SevenNet-0 (machine-learned potential) gives B1 ScN a cell volume per atom of 11.5 Å³/atom. In experiments on it, the volume is 10.94 Å³/atom (diffraction).
PBEsol predicts that Ca6As2Cl3Br3 (space group Pmmm) (-1.5% biaxial strain in the (001) plane) has a cell volume per atom of 26.9 Å³/atom.
PBE+D3(BJ) gives RuS2 (space group P-3m1) a cell volume per atom of 16.1 Å³/atom. In experiments on RuS2 (Pa-3), the volume is 14.72 Å³/atom (diffraction).
PET-OMat-S (machine-learned potential) predicts that Na2SeO4 (space group Fddd) (+1.6% uniaxial strain along [001]) has a cell volume per atom of 14.7 Å³/atom. When unstrained Na2SeO4 (Fddd) is measured, the volume is 13.94 Å³/atom (diffraction).
AM05 predicts that AuBr (space group I41/amd) (at 2 GPa) has a cell volume per atom of 26.4 Å³/atom. Experiment gives AuBr (I41/amd) at ambient pressure a volume of 27.85 Å³/atom (diffraction).
PET-OMat-S (machine-learned potential) gives B1 FeO a cell volume per atom of 10.6 Å³/atom. In experiments on it, the volume is 10.12 Å³/atom (298 K, diffraction).
PBEsol gives rock-salt SrO (space group Fm-3m) (at 2 GPa) a cell volume per atom of 16.6 Å³/atom. Experimentally, SrO (Fm-3m) at ambient pressure has a volume of 14.99 Å³/atom (diffraction).
MACE-MPA-0 (machine-learned potential) predicts that Y2ZrO5 (space group Pnma) (+2% axial strain in the [001] direction) has a cell volume per atom of 14.9 Å³/atom.
LDA predicts that In3GaP4 (space group Amm2) (+0.75% biaxial strain in the (001) plane) has a cell volume per atom of 23.7 Å³/atom.
PBE gives GeSi2O6 (space group C222) (+0.8% axial strain in the [100] direction) a cell volume per atom of 14.9 Å³/atom.
PET-OMAD-S (machine-learned potential) predicts that Hf2ZrTiO8 (space group P-42m) has a cell volume per atom of 10.6 Å³/atom.
PBE+U gives CdSeO4 (space group Cmcm) a cell volume per atom of 14.6 Å³/atom.